Computed values

formula & symmetry & system & measured & theory & remark & result \\
\hline
Ru5PdGa6 & Immm & (001) surface, 6.4 Å film & - & PET-OMat-S (machine-learned potential) & - & surface energy 1.56 J/m² \\
CoTa$_{2}$Hf$_{2}$Zr & I$\bar{4}$m2, tetragonal & - & - & r2SCAN & doubtful & volume 19.0 Å³ per atom \\
D019 Ir$_{3}$W & P6$_{3}$/mmc, hexagonal & Sn substituting for W, 1 out of 6 & - & HSE06 & - & density of states within about 0.4 eV of the Fermi level 0.367 states/eV per atom \\
epsilon-FeSi-type nickel monosilicide & - & - & - & r2SCAN & - & density of states within about 0.4 eV of the Fermi level 0.321 states/eV per atom \\
cadmium sulfide(11$\bar{2}$0) surface & R3m, rhombohedral & 4.1-Å-thick slab & CdS (P63mc): ionisation energy = 7.26 eV (photoemission) & PBEsol & - & ionization energy 6.08 eV \\
Ru$_{2}$YGe$_{2}$(100) surface & I4/mmm, tetragonal & 4.2-Å-thick slab & - & BEEF-vdW & - & density of states within about 0.2 eV of the Fermi level 1.039 states/eV per atom \\
Al$_{3}$Ni$_{12}$Hf & P4/mmm, tetragonal & Ag substituting for Ni (site 3 of 5), x_Ag = 4.17% & - & r2SCAN & - & density of states within about 0.4 eV of the Fermi level 0.595 states/eV per atom; spin polarisation near the Fermi level -35.90 %; net spin moment of the cell 3.869 μB; largest spin moment on one atom 0.414 μB \\
GaZr$_{3}$N(110) surface & Cmcm, orthorhombic & 9.7-Å-thick slab & - & HSE06 & doubtful: it includes the strain energy of another functional's geometry & surface energy 2.22 J/m² \\
Al$_{2}$Rh$_{2}$Sr & P4/nmm, tetragonal & - & - & r2SCAN & - & formation energy -0.79 eV per atom \\
t-hafnium oxide & - & W substituting for Hf, x_W = 6.25% & HfO2 (phase not stated): band gap = 6.0 eV (gate dielectric) & HSE06 & - & calculated widest gap near the Fermi level 3.143 eV; calculated gap between filled and empty levels 3.143 eV; net spin moment of the cell 2 μB; largest spin moment on one atom 1.149 μB \\
MoTaSi$_{2}$C$_{4}$(11$\bar{2}$0) surface & P3m1, trigonal & 4.7-Å-thick slab & - & r²SCAN+SOC & - & density of states within about 0.2 eV of the Fermi level 0.245 states/eV per atom \\
WTe2 & - & Sb substituting for Te in a sheet, 1 in 24 & - & HSE06 & doubtful & work function 4.96 eV \\
Be$_{2}$MgN$_{2}$(10$\bar{1}$1) surface & P$\bar{3}$m1, trigonal & 13.6-Å-thick slab & - & HISS & doubtful: it includes the strain energy of another functional's geometry & surface energy 1.24 J/m² \\
delta-Al$_{3}$Pd$_{2}$ & P$\bar{3}$m1, trigonal & - & - & optPBE-vdW & - & density of states within about 0.4 eV of the Fermi level 0.246 states/eV per atom \\
SnGe$_{14}$Si & R3m, rhombohedral & - & - & WC & - & calculated gap between filled and empty levels 0.000 eV \\
Nb2Mo2S7Se & P3m1 & Cl substituting for S (site 1 of 7), 1 in 21 & - & r²SCAN+D3(BJ) & - & lattice constant a 3.261 Å; lattice constant c 24.67 Å; mean distance from the doped site to its 3 nearest neighbours 2.530 Å; change in volume per atom 0.051 % \\
tetragonal AuCsBr3 perovskite & - & - & - & PET-OMat-S (machine-learned potential) & - & volume 37.5 Å³ per atom \\
RhSc$_{3}$(010) surface & Pnma, orthorhombic & 12.6-Å-thick slab & - & r2SCAN & - & work function 2.99 eV \\
FrHClBr & Pm & neutral Br vacancy, 32-atom cell, from the pure elements & - & PBEsol & - & formation energy 3.55 eV \\
ZrCo2Ni4 & I4/mmm & (101) surface, 7.3 Å film & - & BEEF-vdW & - & calculated band gap 0.00 eV \\
rhombohedral BiFeO3 & R3c & Sr substituting for Bi, 1 in 8 & - & r2SCAN & - & net spin moment of the cell 1 μB; largest spin moment on one atom 3.881 μB \\
MoHfSi & P31m, trigonal & - & - & vdW-DF & - & density of states within about 0.4 eV of the Fermi level 0.871 states/eV per atom \\
Cu2CdSiS2Se2 & C2 & - & - & LDA & - & calculated widest gap near the Fermi level 0.590 eV; calculated gap between filled and empty levels 0.590 eV \\
Ag$_{2}$Pd(001) surface & I4/mmm, tetragonal & 5.9-Å-thick slab & - & r²SCAN+SOC & - & surface energy 1.04 J/m² \\
MnNb$_{8}$(100) surface & I4/mmm, tetragonal & 14.5-Å-thick slab & - & optB88-vdW & doubtful: it includes the strain energy of another functional's geometry & surface energy 2.57 J/m² \\
CrGe2F6 & P-1 & sheet, 1 layer & - & LDA+U & - & ionization energy 5.30 eV \\
MoZr$_{11}$Hf$_{4}$C$_{8}$N$_{8}$ & Fmm2, orthorhombic & - & - & r2SCAN & - & lattice constant a 9.183 Å; lattice constant b 13.08 Å; lattice constant c 13.10 Å \\
Zr$_{4}$PN$_{2}$ & Cmcm, orthorhombic & C substituting for N, 1 out of 8 & - & MACE-MPA-0 (machine-learned potential) & - & substitution energy 1.56 eV \\
Ga2Al3BSb2As4 & Cm & - & - & HSE06 & - & calculated band gap 0.39 eV \\
Cu$_{2}$MgO$_{4}$ & Imma, orthorhombic & neutral Cu vacancy (4-fold site), relative to the pure elements, supercell of 28 atoms & - & MACE-MPA-0 (machine-learned potential) & doubtful: it relaxed to a cell whose proportions differ from the given one's by over 8% & formation energy 3.75 eV \\
Y2MnNi4P3 & P-4m2 & Fe substituting for Mn, 1 in 4 & - & HSE06 & - & substitution energy 0.07 eV \\
Pb$_{3}$Zr$_{5}$As & P6$_{3}$/mcm, hexagonal & - & - & PBEsol & - & density of states within about 0.4 eV of the Fermi level 0.508 states/eV per atom \\